Calculated properties

Task: estimate the r2SCAN+rVV10 result for Li2MoO3(OH)2 (Cc).
Answer: atomic volume 9.0 Å³/atom

Task: estimate the r2SCAN meta-GGA result for the Lu-Rh compound Lu2Rh (No. 139).
Answer: atomic volume 23.0 Å³/atom

Task: estimate the r2SCAN meta-GGA result for the Ti-Nb-In compound Ti2NbIn (No. 225).
Answer: atomic volume 18.1 Å³/atom

Q: What does r2SCAN+rVV10 give for Cs4ZrTe3Se (R3c)?
A: The atomic volume is 45.8 Å³/atom.

Q: What does r2SCAN meta-GGA give for CCdO6Re (No. 2)?
A: The atomic volume is 15.1 Å³/atom.

Q: What does r2SCAN meta-GGA give for Li2SrF4 (lithium strontium fluoride) (No. 97)?
A: The atomic volume is 12.4 Å³/atom.

When BaMgF4 (Cmc21) is measured, the volume is 14.53 Å³/atom (250 K, diffraction).
Task: estimate the r2SCAN meta-GGA result for BaMgF4 (Cmc21).
Answer: atomic volume 14.5 Å³/atom

Task: estimate the r2SCAN+rVV10 result for LaPS4 (P21/c).
Answer: atomic volume 23.1 Å³/atom

Task: estimate the r2SCAN meta-GGA result for YHf2NbO8 (yttrium hafnium niobium oxide) (No. 13).
Answer: atomic volume 11.7 Å³/atom

Task: estimate the r2SCAN meta-GGA result for the K-Li-Pb compound K2LiPb6 (No. 164).
Answer: atomic volume 32.6 Å³/atom

Task: estimate the DFT (PBEsol) result for the Ti-Mo-Tc compound Ti2MoTc (No. 225).
Answer: atomic volume 14.8 Å³/atom

As measured, BiI3 (R-3) has a volume of 42.23 Å³/atom (diffraction).
Task: estimate the r2SCAN+rVV10 result for BiI3 (C2/m).
Answer: atomic volume 43.4 Å³/atom

As measured, LaMg3 (Fm-3m) has a volume of 26.16 Å³/atom (diffraction).
Q: What does r2SCAN meta-GGA give for the La-Mg compound LaMg3 (No. 225)?
A: The atomic volume is 26.4 Å³/atom.

Task: estimate the DFT (PBEsol) result for the Zr-Zn-In compound ZrZnIn2 (No. 123).
Answer: atomic volume 19.5 Å³/atom

Task: estimate the r2SCAN meta-GGA result for Cs3LaF6 (cesium lanthanum fluoride) (No. 148).
Answer: atomic volume 25.9 Å³/atom

Task: estimate the r2SCAN meta-GGA result for Au3TlPbSb2 (gold thallium lead antimonide) (No. 166).
Answer: atomic volume 26.7 Å³/atom

Q: What does r2SCAN meta-GGA give for Ac3Na3S4Se2 (No. 164)?
A: The atomic volume is 28.5 Å³/atom.

Task: estimate the r2SCAN+rVV10 result for lithium tetrafluoroaluminate (No. 82).
Answer: atomic volume 20.9 Å³/atom

Task: estimate the r2SCAN meta-GGA result for ZrBeSi (zirconium beryllium silicide) (No. 187).
Answer: atomic volume 14.6 Å³/atom

Task: estimate the r2SCAN meta-GGA result for YbCdGe (P-62m).
Answer: atomic volume 22.2 Å³/atom

Task: estimate the r2SCAN meta-GGA result for PrHoO2Te (I4mm).
Answer: atomic volume 20.3 Å³/atom

When LiIr3 (Imm2) is measured, the volume is 13.57 Å³/atom (diffraction).
Q: What does r2SCAN meta-GGA give for the Li-Ir compound LiIr3 (No. 194)?
A: The atomic volume is 13.5 Å³/atom.

Experimentally, SrHBr (P4/nmm) has a volume of 21.99 Å³/atom (diffraction).
Task: estimate the r2SCAN meta-GGA result for strontium hydride bromide (No. 129).
Answer: atomic volume 21.8 Å³/atom

When Bi (R-3m) is measured, the volume is 35.38 Å³/atom (diffraction).
Task: estimate the r2SCAN meta-GGA result for simple cubic Bi (Pm-3m).
Answer: atomic volume 34.4 Å³/atom